PET-OMat-S (machine-learned potential) gives ordered Mo0.375W0.625N (space group No. 164) (remark: doubtful: the cells may differ in a second way, such as a distortion that only some of them made, so their differences needn't come from the stated change) a volume of 10.1 Å³/atom.

GGA-PBE predicts that ZnHgBa2O4 (space group No. 3) has an electron effective mass of 0.76 m_e.

GGA-PBE predicts that GaAl2BSb4 (space group P3m1) has a volume of 27.2 Å³/atom.

PET-MAD-S 1.6+D3(BJ) (machine-learned potential) gives Br2Cl3F3 (space group No. 8) ((001) in-plane biaxial strain of +0.75%) a volume of 22.6 Å³/atom.

GGA-PBE predicts that CoNi3Si8 (space group Pmmm) (-1% biaxial strain in the (001) plane) has a volume of 13.0 Å³/atom.

GGA-PBEsol gives Bi2RuVO6 (space group P4/mmm) a lattice constant a of 5.439 Å, a lattice constant c of 3.984 Å, a density of 9.384 g/cm³, a mean distance to the nearest neighbour of 2.081 Å, a shortest distance from Bi to its first shell of neighbours of 2.719 Å and a longest distance from Bi to its first shell of neighbours of 2.769 Å.

GGA-PBE predicts that Ti4CaS8 (space group No. 166) (uniaxially strained by -1% along [11-20]) has a volume of 21.2 Å³/atom.

rigid-ion Morse (force field) predicts that ordered Ge0.5Sn0.5O2 (space group No. 65) (ε = +3% along [010], all other strain components zero) has an energy relative to the unstrained cell of 13.16 meV/atom and a uniaxial stress, positive in tension of 12.62 GPa.

HSE06@PBE predicts that GaInYN3 (space group No. 44) (fixed YInAlN3 cell) has a calculated band gap of 1.84 eV.

GGA-PBEsol predicts that YAlO3 (space group R-3c) (started as R-3c) has a volume of 10.1 Å³/atom. Measurements on YAlO3 (P63/mmc) find a volume of 12.34 Å³/atom (diffraction).

mBJ gives elpasolite ScKRb2F6 (space group No. 225) (remark: doubtful) a hole mass (harmonic mean over directions) of 9.181 m_e.

mBJ gives TiSi2C3 (space group P3m1) (-1.5% biaxial strain in the (0001) plane) an electron effective mass of 0.53 m_e.

GGA-PBE predicts that TiPb2SiO6 (space group No. 123) (under 2.5 GPa pressure) has a volume of 11.3 Å³/atom.

GGA-PBE gives A15 AlNb3 (uniaxially strained by +0.5% along [110]) (remark: doubtful: the cells may differ in a second way, such as a distortion that only some of them made, so their differences needn't come from the stated change) a density of states within about 0.2 eV of the Fermi level of 1.456 states/eV per atom, an energy relative to the unstrained cell of -1.702 meV/atom and a uniaxial stress, positive in tension of -0.832 GPa.

GGA-PBEsol predicts that TiZr2HfSe8 (space group No. 38) has a density of 5.618 g/cm³, a mean distance to the nearest neighbour of 2.549 Å, a lattice constant a of 3.679 Å, a lattice constant b of 10.51 Å, a lattice constant c of 15.91 Å and a mean distance from the Se site to its 2 nearest neighbours of 2.585 Å.

PW91 gives InHfBaGe2 (space group No. 65) (remark: doubtful: it includes the strain energy of another functional's geometry) a formation energy of -0.33 eV/atom.

GGA-PBEsol predicts that Bi2Ca4O (space group No. 139) has a volume of 25.9 Å³/atom.

GGA-PBEsol predicts that ordered Ge0.5Si0.5O2 (space group No. 9) ((100) in-plane biaxial strain of -1%) has a volume of 14.8 Å³/atom.

SevenNet-0 (machine-learned potential) gives Ti2SrPbO6 (space group No. 25) a lowest optical phonon at the zone centre (negative if imaginary) of 70.50 cm⁻¹.

GGA-PBEsol predicts that Zn4Cd3S4Se3 (space group No. 160) has a formation energy of -0.65 eV/atom.

GGA-PBE gives Sn4GeS3Te2 (space group No. 160) ((0001) in-plane biaxial strain of -1%) a lattice constant a of 4.184 Å, a lattice constant c of 53.37 Å, a density of 5.534 g/cm³, a mean distance to the nearest neighbour of 2.881 Å, a shortest distance from S to its first shell of neighbours of 2.706 Å and a longest distance from S to its first shell of neighbours of 3.082 Å.

SevenNet-l3i5 (machine-learned potential) gives W3TaSi8 (space group No. 47) a shear modulus (Hill average) of 96.79 GPa and a Young's modulus (Hill average) of 252.1 GPa.

HSE06 hybrid DFT gives SnLi8O6 (space group No. 185) a calculated smallest direct gap of 4.239 eV.

r2SCAN meta-GGA predicts that ScInZn4O7 (space group No. 194) ((0001) in-plane biaxial strain of +2%) has a volume of 12.7 Å³/atom.

PET-MAD-S 1.6 (machine-learned potential) gives Cd8SSe3Te4 (space group No. 12) a shear modulus (Hill average) of 26.94 GPa and a Young's modulus (Hill average) of 69.98 GPa.

WC predicts that ordered InSe0.25S0.75 (space group No. 6) (sheared by +2.4% between the [001] and [010] axes) has a hole mass (harmonic mean over directions) of 0.304 m_e.

PET-OMat-S (machine-learned potential) predicts that PbSi4C5 (space group No. 119) (remark: without LO-TO splitting) has a highest zone-center phonon of 848 cm-1.

MS2 gives Ag3SBr (space group R3) (remark: doubtful: it includes the strain energy of another functional's geometry) a formation energy of -0.09 eV/atom.

GGA-PBE predicts that a two-dimensional structure of BiSbSeTe2 (strained +1% along both in-plane axes) has an electron affinity of 4.63 eV.

PET-OMAD-S (machine-learned potential) gives GeHf3O8 (space group No. 47) a volume of 11.7 Å³/atom.

r2SCAN meta-GGA gives Ga2NiLi (space group No. 225) a bulk modulus of 111 GPa.

GGA-PBEsol predicts that SnSi4C5 (space group P3m1) (-2% uniaxial strain along [0001]) has an energy relative to the unstrained cell of 6.941 meV/atom and a uniaxial stress, positive in tension of -9.709 GPa.